EuI2 (Pnma): calculated and measured properties

Volume: experiment: 41.82 Å³/atom (293 K, diffraction) | calculated: HSE06 43.4 Å³/atom; PET-OMat-S+D3(BJ) (machine-learned potential) 39.81 Å³/atom; r2SCAN 42.33 Å³/atom; PBEsol 39.22 Å³/atom; r²SCAN+rVV10 40.64 Å³/atom; CHGNet 0.3.0 (machine-learned potential) 43.57 Å³/atom